Computed values

## PtVMoSe6, Mo_Se^{0} (next to 2 Mo and 1 Pt) in a sheet, 27-atom supercell
optB86b-vdW results
mean density of states in a window of roughly ±0.4 eV centred on EF: 0.486 states/eV per atom

## Ba3AuAg3 (No. 12)
optB88-vdW results
remark: doubtful: it includes the strain energy of another functional's geometry
heat of formation: -0.47 eV atom⁻¹

## BaMgPF(100) surface (No. 129), t_film = 8.6 Å
r2SCAN+D4+SOC results
ionization energy: 3.83 eV

## Hf3N2O3 (Cmc21), neutral N vacancy (3-fold site), 32-atom cell
r2SCAN+D3(BJ)-ATM results
net spin magnetisation per cell: 1 Bohr magnetons
max. atomic spin moment ms: 0.083 Bohr magnetons

## ordered AlP0.2Sb0.8 (No. 160), Pb_Al (site 1 of 5), 1 in every 20 substituted
HSE06 results
computed HOMO-LUMO gap: 0.000 eV

## ZrTaSi (P4/nmm), (100) surface, 3.8 Å film
r2SCAN+SOC results
computed band gap: 0.00 eV

## Ca3LaNi8 (No. 160), V_Ni^{0} (site 1 of 4), vs. pure elements, 36 atoms/cell
r²SCAN results
formation energy E_f: 1.31 eV

## double perovskite La2NiPtO6(010) surface, t_film = 5.7 Å
r2SCAN+rVV10 results
ionization energy: 5.24 eV

## hafnium disilicide, (0001)-cut slab, approximately 11 Å thick
HSE06 results
mean density of states in a window of roughly ±0.2 eV centred on EF: 0.310 states/eV per atom

## TiPdIn (No. 194), In_Ti^{0}, vs. pure elements, 36 atoms/cell
HSE06 results
remark: doubtful: it includes the strain energy of another functional's geometry
formation energy E_f: 0.65 eV

## YPtAs (No. 194), Hf_Y (site 1 of 2), 1 in every 12 substituted
r²SCAN results
remark: doubtful
substitution energy E_sub: 2.01 eV

## Al3Ga3S6Te2Se (No. 8)
HSE06 results
mixing energy relative to AlGaS2Se and AlGaS2Te in the Cm structure: 0.688 meV atom⁻¹

## Y3Pd2Zn (No. 123), Li_Pd, 1 in every 8 substituted
r²SCAN results
substitution energy E_sub: 1.78 eV

## MnRu2RhGa2 (C2/m)
PBEsol results
remark: not the ground state
computed band gap: 0.00 eV

## Na2TlPS4 (No. 121), P_Na^{0}, 32-atom supercell
PBEsol results
computed largest spacing between adjacent energy levels near the Fermi level: 1.444 eV
computed HOMO-LUMO gap: 1.444 eV

## ZrRhAs (Pnma), (010) surface, 7.8 Å film
r²SCAN results
E_surf: 2.03 J m-2

## La2ScTe2S2 (No. 139)
PBEsol results
computed band gap: 0.00 eV

## gamma′-Ni3Al (Pm-3m)
PBEsol results
mean density of states in a window of roughly ±0.4 eV centred on EF: 0.964 states/eV per atom
electron spin polarization in an energy window around EF: -23.75 %
max. atomic spin moment ms: 0.240 Bohr magnetons
expt.: ordered moment = 0.075 μB (cubic Cu3Au type (L1_2), for Ni, magnetisation)

## Ir2Co5(001) surface (No. 12), t_film = 16.8 Å
PBEsol results
remark: doubtful: two programs disagree under PBEsol
net spin moment: 0.87 μB/atom

## CaMnSb2 (P4/nmm), (100) surface, 10.7 Å film
mBEEF results
remark: not the ground state; doubtful
E_vac − EF: 4.25 eV

## La2AgZn3Ga4 (No. 115), V_Zn^{0} (5-fold site), 30-atom supercell
PBEsol results
mean density of states in a window of roughly ±0.4 eV centred on EF: 0.473 states/eV per atom

## Hf2S3 (No. 148)
HSE06 results
mean density of states in a window of roughly ±0.2 eV centred on EF: 0.274 states/eV per atom

## NbWMo3(110) surface (No. 107), t_film = 8.9 Å
r2SCAN+SOC results
E_vac − EF: 4.54 eV

## RhNbO4, (001)-cut slab, ≈13-Å-thick layer with the outermost O substituted by S, indices in the ordered crystal's lattice basis
HSE06 results
computed band gap: 1.07 eV